Experimentally, La2Ti2O7 (monoclinic layered perovskite, P21) has a density of 5.78 g/cm³ (theoretical density from unit cell). r2SCAN gives lanthanum dititanate (space group C2/m) a unit cell dimension a of 7.484 Å, a b-axis length of 9.593 Å, a unit cell dimension c of 5.157 Å, a ρ_calc of 4.440 g cm⁻³, an average nearest-neighbor distance ⟨dNN⟩ of 1.924 Å and a β (conventional cell) of 101.2 °.
r2SCAN gives the (110) Ag₂Al₂Co surface (space group I4mm) (14.6 Å thin film) a surface energy γ of 1.23 J/m².
LDA predicts that Al₄BaMg₈ (space group I4/mmm) has an average DOS within approximately ±0.4 eV of the Fermi level of 0.406 states/eV per atom.
HSE06 gives a neutral missing Zr atom (9-fold site) in RuSiZr (space group Cc) (supercell size: 36 atoms) an average DOS within approximately ±0.4 eV of the Fermi level of 0.286 states/eV per atom.
PBEsol predicts that the (11-20) surface of PtAg2Cu4 (space group R3m) (5.4 Å film) has an average DOS within approximately ±0.2 eV of the Fermi level of 0.390 states/eV per atom.
PBEsol predicts that a neutral missing In atom (site 1 of 2) in Al₄In₃N₈Sc (space group C2) (supercell size: 32 atoms) (remark: doubtful: the cell, or its vacuum, may be too small for this result) has a total magnetization of the cell of 1 μ_B and a maximum local spin moment of 0.455 μ_B.
r2SCAN gives Co₂ScSn (space group P4/mmm) a shear sound speed (polycrystalline) of 3.179 km/s and a Debye characteristic temperature from elastic data of 426.7 K.
Experimentally, bulk FeIn2S4 (alloy, Fd-3m) has a band gap of 1.46 eV (20 K, optical transmission). LDA gives the (101) iron indium sulfide surface (space group I4̄2m) (4.9 Å thin film) a calculated VBM–CBM gap of 0.00 eV.
SevenNet-l3i5 (machine-learned potential) gives In₂N₄ScY (space group P2₁/m) a formation energy per atom of -0.77 eV per atom.
HSE06 gives the (100) surface of Cs2CaI4 (space group I4/mmm) (12.1 Å film) an average nearest-neighbor distance ⟨dNN⟩ of 3.305 Å, a vertical distance between the film's topmost and bottommost nuclei of 9.759 Å and a min. internuclear distance of 3.046 Å.
optPBE-vdW gives Co substituting for Ni in NiTa₃ (space group Pm3̄n) (1 out of 8) an average DOS within approximately ±0.4 eV of the Fermi level of 1.009 states/eV per atom.
HISS predicts that the (110) RuTi₃Zn₂ surface (space group P4/mmm) (10.9 Å thin film) has a calculated VBM–CBM gap of 0.00 eV.
mBEEF predicts that a neutral As vacancy in Al3AsSb2 (space group I-4m2) (54-atom cell) (remark: doubtful) has a total magnetization of the cell of 0.499 μ_B and a maximum local spin moment of 0.022 μ_B.
r²SCAN+D3(BJ) predicts that the (100) Ag₂La₂O₅ surface (space group C2/m) (12.3 Å thin film) (remark: doubtful) has a workfunction of 4.81 eV.
HSE06 gives the (100) surface of Li3NbO4 (space group I4/mmm) (10.2 Å film) a surface energy γ of 0.51 J/m².
optB88-vdW gives a neutral missing Pd atom (5-fold site) in GaGeLaPd₂ (space group P4/nmm) (supercell size: 30 atoms) an average DOS within approximately ±0.4 eV of the Fermi level of 0.681 states/eV per atom.
PBEsol predicts that Mo₇Ta (space group R3̄m) has a formation energy per atom of -0.07 eV per atom.
r²SCAN+SOC gives Hf substituting for Sc in ScTi₃ (space group P6₃/mmc) (1 out of 6) an energy of substitution of -0.26 eV.
DD-RSH-CAM predicts that a neutral missing Sc atom (site 1 of 2) in N₂ScY (space group C2/m) (supercell size: 32 atoms) (remark: doubtful: the moment doesn't fit the electron count, so bands are partly filled on this k-mesh) has a calculated largest Eg near the Fermi energy of 0.585 eV, a calculated HOMO-LUMO gap of 0.000 eV, a total magnetization of the cell of 2.25 μ_B and a maximum local spin moment of 0.681 μ_B.
PBEsol gives a neutral missing Zr atom in Pd₆ScZr (space group P4/mmm) (32-atom supercell, elemental reference states) (remark: doubtful) a formation energy E_f of 5.39 eV.
MS0 predicts that a film with its surfaces parallel to the (110) planes of CaLaS₂ (~12 Å slab cut parallel to {100} of the cubic parent structure, with Sr occupying the outermost Ca sites) has a workfunction of 1.52 eV.
r2SCAN predicts that the (010) Au₄InSn₂ surface (space group Pbam) (10.4 Å thin film) has a surface energy γ of 0.63 J/m².
rVV10 gives Rh substituting for Te in hexagonal gallium telluride (space group P6₃/mmc) (1 out of 16) an energy of substitution of 1.94 eV.
r2SCAN gives Mo substituting for Zr in Hf3Zr3IrSb2 (space group P31m) (1 in 9) a unit cell dimension a of 7.789 Å, a unit cell dimension c of 3.632 Å, a mean distance between the dopant and its 13 nearest neighbours of 3.213 Å and a relative variation of the volume per atom of -1.433 %.
r2SCAN gives a neutral Hf-on-Mn antisite defect in HfIn₂MnO₆ (space group R3) (supercell size: 40 atoms) a total magnetization of the cell of 15 μ_B and a maximum local spin moment of 4.517 μ_B.
HSE06 predicts that C₂InSc₄Sn (space group P6̄m2) has an average DOS within approximately ±0.4 eV of the Fermi level of 0.232 states/eV per atom.
LDA gives Cr₂FeKO₈ (space group C2/m) (remark: not the ground state) a maximum local spin moment of 3.977 μ_B.
When undoped Hf3N4 (I-43d) is measured, the band gap is 1.8 eV (at an unstated temperature, by x-ray absorption and emission). r2SCAN gives Zr substituting for Hf (site 2 of 2) in hafnium(IV) nitride (space group C2/m) (1 out of 12) a calculated largest Eg near the Fermi energy of 1.278 eV and a calculated HOMO-LUMO gap of 1.278 eV.
optPBE-vdW predicts that the (010) Au₃La₃Y₂ surface (space group Immm) (8.0 Å thin film) has a workfunction of 3.38 eV.
r2SCAN gives the (110) surface of Ca5Ag4Zn (space group P4/mmm) (7.8 Å film) an average nearest-neighbor distance ⟨dNN⟩ of 3.101 Å, a vertical distance between the film's topmost and bottommost nuclei of 5.203 Å and a min. internuclear distance of 3.032 Å.
LDA gives the (100) Al₂WZn surface (space group I4̄m2) (5.5 Å thin film) (remark: doubtful: it includes the strain energy of another functional's geometry) a surface energy γ of 2.53 J/m².
PBEsol gives Pd substituting for Co in Rb2RhCo2S4 (space group Fmmm) (1 in 8) a total magnetization of the cell of 11 μ_B and a maximum local spin moment of 1.071 μ_B.